Simulation summary

Formula; Space group; System; Method; Remark; Result; expt.
rhombohedral hafnium niobium carbide HfNb₄C₅; #166; -1.2% biaxial strain in the (0001) plane; DFT-PBE; -; "energy relative to the unstrained cell 6.256 meV/atom; mean in-plane stress, positive in tension -7.219 GPa"; -
InSbSTe2; R3m; on the lattice of BiSbSTe2; PBE+D3(BJ); without LO-TO splitting; highest zone-center phonon frequency 190 cm⁻¹; -
hexagonal tantalum niobium nitride TaNbN₂; #187; -; DFT-PBE; -; formation energy -1.10 eV per atom; -
tetragonal Ti₄CN; #119; +1% biaxial strain in the (001) plane, other dimensions held; PET-MAD-S 1.6 (machine-learned potential); -; "energy relative to the unstrained cell 3.627 meV/atom; mean in-plane stress, positive in tension 4.383 GPa"; -
tetragonal Ca₂Sn₂O₅Te; #97; at 2 GPa; DFT-r2SCAN; -; "lattice constant a 5.680 Å; lattice constant c 9.546 Å; density 5.664 g/cm³; mean distance to the nearest neighbour 2.298 Å; mean distance from the Ca site to its 8 nearest neighbours 2.813 Å"; -
ZrNCl; R-3m; -4.5% biaxial strain in the (0001) plane, other dimensions held; DFT (LDA); -; mean electron effective mass 0.72 electron masses; -
monoclinic HfZr₂MoC₂N₂; #8; +2.25% biaxial strain in the (001) plane; MACE-MPA-0 (machine-learned potential); -; "energy relative to the unstrained cell 11.75 meV/atom; mean in-plane stress, positive in tension 6.575 GPa"; -
rhombohedral cadmium zinc oxide CdZnO₂; #160; -1% biaxial strain in the (11-20) plane; DFT-PBE; -; volume 14.5 Å³ per atom; -
TaNbO4; P-421m; +0.75% shear strain between [001] and [100]; DFT-PBE; -; theoretical band gap 0.00 eV; -
ZrCrN2; P4/mmm; -; MACE-MPA-0 (machine-learned potential); -; formation energy -1.01 eV per atom; -
trigonal SnSi₃O₈; #143; -; TPSS; -; theoretical band gap 3.69 eV; -
zinc-blende ZnS; F-43m; -2% biaxial strain in the (111) plane; DFT-HSE06; -; theoretical band gap 2.97 eV; unstrained ZnS (β, F-43m): band gap 3.6 eV (0 K)
rhombohedral lithium tantalum niobium oxide Li₂TaNbO₆; #148; -1.2% biaxial strain in the (0001) plane; DFT-PBEsol; -; theoretical smallest direct gap 3.028 eV; -
Ca2TiSnO6; P4/mmm; -; DFT-PBE; doubtful; mean electron effective mass 0.67 electron masses; -
CuO; P42/mmc; -; DFT-PBEsol; -; elastic Debye temperature 298.8 K; CuO (C2/c): Debye temperature 390 K (calorimetric, low-temperature heat capacity)
trigonal yttrium lutetium aluminum oxide YLuAl₂O₆; #164; at 5 GPa; DFT-PBE; -; theoretical band gap 3.75 eV; -